Calculated properties

[PBE] Mo2WNb (Fm-3m, no. 225) (remark: without LO-TO splitting): top optical phonon = 243 cm-1
[PET-OMat-S (machine-learned potential)] Co4WAl (F-43m, no. 216) (remark: without LO-TO splitting): top optical phonon = 419 cm-1
[r2SCAN+rVV10] alpha-GeTe (R3m), +3% biaxial strain in the (0001) plane (remark: without LO-TO splitting): top optical phonon = 131 cm-1; vs experiment: unstrained GeTe (rhombohedral ferroelectric, R3m): highest zone-centre phonon = 127 cm⁻¹ (Raman scattering)
[revPBE+D3] strontium tin oxide (Imma, no. 74), (001) plane strained biaxially by -4.5% (remark: without LO-TO splitting): top optical phonon = 757 cm-1
[PBEsol] orthorhombic InS (Pnnm), +1.5% shear strain between [100] and [001] (remark: without LO-TO splitting): top optical phonon = 318 cm-1; vs experiment: unstrained InS (Pnnm): highest zone-centre phonon = 317.6 cm⁻¹ (single crystal, 300 K, Raman scattering)
[PBEsol] Al2NiRu (P4/mmm, no. 123), (001) plane strained biaxially by -1% (remark: without LO-TO splitting): top optical phonon = 383 cm-1
[PET-OMAD-S (machine-learned potential)] SnGeTe2 (R3m) (remark: without LO-TO splitting): top optical phonon = 151 cm-1
[rVV10] BiTeBr (P63mc) (remark: without LO-TO splitting): top optical phonon = 157 cm-1; vs experiment: BiTeBr (ambient-pressure layered phase, BiTeI type, P3m1): highest zone-centre phonon = 152 cm⁻¹ (single crystal, 300 K, Raman spectroscopy)
[PET-OMat-S (machine-learned potential)] Co2NiPt (C2/m, no. 12) (remark: without LO-TO splitting): top optical phonon = 261 cm-1
[PBEsol] GaAlMgO4 (Imma, no. 74) (remark: without LO-TO splitting): top optical phonon = 709 cm-1
[PBEsol] HAlO2 (Pa-3), started as Pa-3 (remark: without LO-TO splitting): top optical phonon = 1605 cm-1; vs experiment: HAlO2 (boehmite, orthorhombic, Cmc21): highest zone-centre phonon = 3290 cm⁻¹ (powder, 300 K, FTIR)
[PBE] WHfN2 (P-6m2, no. 187) (remark: without LO-TO splitting): top optical phonon = 574 cm-1
[PET-MAD-S 1.6 (machine-learned potential)] hexagonal molybdenum monophosphide, pressurized to 2.5 GPa (remark: without LO-TO splitting): top optical phonon = 375 cm-1; vs experiment: MoP (P-6m2) at ambient pressure: highest zone-centre phonon = 409 cm⁻¹ (single crystal, Raman at room temperature)
[PBEsol] ordered Mg0.5Zn0.5O (Pmc21, no. 26), under uniaxial strain of -1.6% in the [100] direction (remark: without LO-TO splitting): top optical phonon = 552 cm-1
[PBEsol] yttrium titanium oxysulfide (I4/mmm, no. 139), pressurized to 12 GPa (remark: without LO-TO splitting): top optical phonon = 958 cm-1
[PET-OMat-S (machine-learned potential)] B2 CoHf (Pm-3m) (remark: not the ground state; without LO-TO splitting): top optical phonon = 162 cm-1
[PBE] InSc2N3 (P-3m1, no. 164) (remark: without LO-TO splitting): top optical phonon = 601 cm-1
[rev-vdW-DF2] MoSTe (R3m, no. 160), +3.6% biaxial strain in (0001), no Poisson relaxation (remark: without LO-TO splitting): top optical phonon = 377 cm-1
[SevenNet-0 (machine-learned potential)] HfSnSi2S8 (Pmmm, no. 47) (remark: without LO-TO splitting): top optical phonon = 437 cm-1
[LDA] ordered CdS0.5Te0.5 (P-4m2, no. 115), (110) plane strained biaxially by +1% (remark: without LO-TO splitting): top optical phonon = 268 cm-1
[MACE-MPA-0 (machine-learned potential)] LaTiAl2O6 (P4/mmm) (remark: without LO-TO splitting): top optical phonon = 889 cm-1
[PET-OMat-S (machine-learned potential)] W4Nb (C2/m, no. 12) (remark: without LO-TO splitting): top optical phonon = 240 cm-1
[MACE-MPA-0 (machine-learned potential)] SnPtAg2 (F-43m, no. 216) (remark: without LO-TO splitting): top optical phonon = 134 cm-1
[Stillinger-Weber (force field)] ordered ZnS0.5Se0.25Te0.25 (Pmm2, no. 25) (remark: without LO-TO splitting): top optical phonon = 443 cm-1